DFT results

cubic KH (space group #225) by PBEsol => aggregate compressional wave velocity V<sub>P</sub> 4.470 km s⁻¹, transverse sound velocity v<sub>t</sub> of the polycrystalline aggregate 2.731 km s⁻¹, θ<sub>D</sub>^el 322.1 K
tetragonal CaCuS<sub>2</sub> (space group #123) by PW91 (remark: doubtful) => DOS within ~0.2 eV of E<sub>F</sub> 0.253 states/eV per atom
wurtzite BeSe (space group #186) by PBEsol => mass per unit volume 4.342 g cm⁻³, mean NN distance 2.217 angstrom, unit cell dimension a 3.611 angstrom, unit-cell edge length c 5.958 angstrom, average nearest-neighbor distance at the 4-coordinate Se site 2.219 angstrom; vs lab value: BeSe (sphalerite, F-43m): density = 4.315 g/cm³
cubic LaY<sub>3</sub>As<sub>4</sub> (space group #221) by PBEsol => mass per unit volume 5.854 g cm⁻³, mean NN distance 2.924 angstrom, unit cell dimension a 5.849 angstrom, average distance between Y and its 6 nearest neighbours 2.924 angstrom, average distance between La and its 6 nearest neighbours 2.924 angstrom
zinc-blende MgTe by PBEsol => V/N 33 A^3/atom; vs lab value: MgTe (P63mc): volume = 32.42 Å³/atom (diffraction)
LiI (space group Fm-3m) by PBE+D3 (remark: doubtful) => electron band mass 0.29 mₑ
cubic BN by HSE06@PBE => calculated minimum direct band gap 10.62 eV; vs lab value: BN (hexagonal layered, P63/mmc): smallest direct gap = 6.36 eV (film, 300 K, photocurrent excitation spectroscopy)
rhombohedral BAl<sub>3</sub>As<sub>4</sub> (space group #160) by PBEsol (remark: without LO-TO splitting) => highest Γ-point phonon frequency 625 1/cm
SrGaSnH (space group P3m1), +1.6% biaxial strain in the (0001) plane by PBEsol (remark: without LO-TO splitting) => highest Γ-point phonon frequency 1196 1/cm
brucite (MgH<sub>2</sub>O<sub>2</sub>), +1% equibiaxial strain in (0001) by r2SCAN+rVV10 => E<sub>strain</sub> 0.819 meV/atom, average in-plane stress (tensile positive) 2.201 GPa
ZrAl3 (space group Pm-3m), on the lattice of ZrIr3 by r²SCAN => bulk modulus K 160 GPa
hcp La, -2.25% equibiaxial strain in (10-10) by PBEsol (remark: doubtful) => average Fermi velocity 3.451 10⁵ m/s
tetragonal RhPtAgAl<sub>3</sub> (space group #99) by PET-OMat-S (machine-learned potential) => G<sub>Hill</sub> 34.22 GPa, Hill-averaged Young's modulus 94.84 GPa, C<sub>11</sub> 160.6 GPa, C<sub>12</sub> 146.8 GPa, C<sub>13</sub> 118.9 GPa, C<sub>33</sub> 158.4 GPa
orthorhombic NaLi<sub>5</sub>S<sub>3</sub> (space group #44) by WC (remark: doubtful: it includes the strain energy of another functional's geometry) => formation energy referenced to the Fm-3m phases of Li<sub>2</sub>S and Na<sub>2</sub>S 35.19 meV/atom
orthorhombic VWSi<sub>4</sub> (space group #65) by PET-OMat-S (machine-learned potential) => G<sub>Hill</sub> 140.9 GPa, Hill-averaged Young's modulus 339.1 GPa, polycrystalline Poisson's ratio ν (Hill average) 0.203, aggregate compressional wave velocity V<sub>P</sub> 7.248 km s⁻¹, transverse sound velocity v<sub>t</sub> of the polycrystalline aggregate 4.424 km s⁻¹, θ<sub>D</sub>^el 613.3 K
trigonal CaGaSiH (space group #156), -1.5% equibiaxial strain in (0001) by PBEsol => C<sub>44</sub> 43.07 GPa, E<sub>strain</sub> 4.925 meV/atom, polycrystalline Poisson's ratio ν (Hill average) 0.209, aggregate compressional wave velocity V<sub>P</sub> 6.009 km s⁻¹, transverse sound velocity v<sub>t</sub> of the polycrystalline aggregate 3.646 km s⁻¹, θ<sub>D</sub>^el 475.1 K